Calculated properties

hollandite-type manganese dioxide; PET-OMat-S (machine-learned potential) (remark: not the ground state); mean atomic volume: 11.9 Å³ per atom [measured: volume = 11.43 Å³/atom (diffraction)]
ScAgCr2O8 in I-4m2, neutral O vacancy (3-fold site), 36-atom cell, from the pure elements; GGA-PBEsol; defect formation energy: 2.63 eV